Simulation summary

optB88-vdW gives the (110) surface of 3C-SiC (F-43m) (6.2 Å film, hydrogen-capped) a theoretical Eg^dir of 2.706 eV. Measurements on bulk SiC (3C, F-43m) find a smallest direct gap of 6.0 eV (298 K). PBEsol+D3 predicts that a (11-20)-oriented surface of GaAl₄P₅ (R3m) (5.8 Å thin film) has a theoretical Eg^dir of 0.348 eV. DFT-PBE predicts that a (010)-oriented surface of In₂AlSb₂As (Imm2) (19.9 Å thin film) has a theoretical Eg^dir of 0.422 eV. r2SCAN+D4 gives a sheet of Sb4S3SeTe2 (Pm) (2 layers) a theoretical Eg^dir of 0.580 eV. HSE06@PBE gives a (001)-oriented surface of NaBiSe₂ (Fd-3m) (6.0 Å thin film) a theoretical Eg^dir of 2.305 eV. HSE06@PBE gives a 2D sheet of gallium(II) telluride (R3m) (number of layers: 2) a theoretical Eg^dir of 1.891 eV. When GaTe (P63/mmc) is measured, the smallest direct gap is 1.45 eV (film, optical transmission). PBE+D3(BJ) gives a sheet of InSb3Se3Te3 (Pm) (1 layer) a theoretical Eg^dir of 0.829 eV. PBE0@PBE predicts that a (10-10) surface slab of boron nitride (ca. 9 Å thick) has a theoretical Eg^dir of 6.994 eV. HSE06@PBE predicts that a (100)-oriented surface of Zn₃O₂S (Imm2) (7.0 Å thin film) has a theoretical Eg^dir of 3.244 eV. HSE06@PBE gives a (100)-oriented surface of SnSi₃ (Pmn2₁) (H-terminated 10.1 Å slab) a theoretical Eg^dir of 1.575 eV. DFT-PBEsol predicts that a (100)-oriented surface of GeSc₂Te₄ (I-4m2) (5.8 Å thin film) has a theoretical Eg^dir of 1.113 eV. PBE+D3(BJ) gives a sheet of PtS2 (P-3m1) (1 layer) a theoretical Eg^dir of 1.908 eV. HSE06@PBE predicts that alpha-cristobalite silicon dioxide has a theoretical Eg^dir of 7.569 eV. Measurements on SiO2 (P42/mnm) find an optical gap of 8.75 eV (single crystal, 290 K, optical absorption threshold). HSE06+D3(BJ) gives a (100)-oriented surface of Nb₂S₅ (C2) (11.7 Å thin film) a theoretical Eg^dir of 1.313 eV. HSE06@PBE gives a 2D sheet of Sn₃S₂Se₄ (C2/m) (number of layers: 2) a theoretical Eg^dir of 1.525 eV. PBE0@PBE gives a (11-20)-oriented surface of RbKCl₂ (R-3m) (11.3 Å thin film) a theoretical Eg^dir of 6.316 eV. DFT-PBE predicts that the (110) surface of MgO (F-43m) (11.4 Å film) has a theoretical Eg^dir of 3.025 eV. Measurements on bulk MgO (rocksalt, Fm-3m) find a band gap of 7.77 eV (300 K). GLLB-SC gives a (10-10)-oriented surface of 2H-gallium(III) arsenide (3.5 Å thin film) a theoretical Eg^dir of 2.789 eV. When bulk GaAs (F-43m) is measured, the band gap is 1.43 eV (bulk). HSE06@PBE gives a (10-10)-oriented surface of wurtzite cadmium(II) selenide (7.5 Å thin film) a theoretical Eg^dir of 2.118 eV. As measured, bulk CdSe (wurtzite, P63mc) has a band gap of 1.75 eV (298 K). rev-vdW-DF2 predicts that a 2D sheet of WSeTe (P-3m1) (number of layers: 4) has a theoretical Eg^dir of 1.323 eV. hybrid DFT (HSE06) gives the (110) surface of zinc-blende TiC (F-43m) (11.6 Å film) a theoretical Eg^dir of 0.918 eV. LAK gives a (100)-oriented surface of strontium lanthanum gallate (I4mm) (3.8 Å thin film) a theoretical Eg^dir of 3.434 eV. DFT (LDA) gives anatase-type ZrO2 (I41/amd) a theoretical Eg^dir of 4.096 eV. When ZrO2 (monoclinic, P21/c) is measured, the smallest direct gap is 5.3 eV (electron energy loss spectroscopy). DFT-PBE predicts that a (100)-oriented surface of perovskite lanthanum lutetium oxide (8.8 Å thin film) has a theoretical Eg^dir of 3.035 eV. In experiments on bulk LaLuO3 (perovskite, Pnma), the optical gap is 5.6 eV.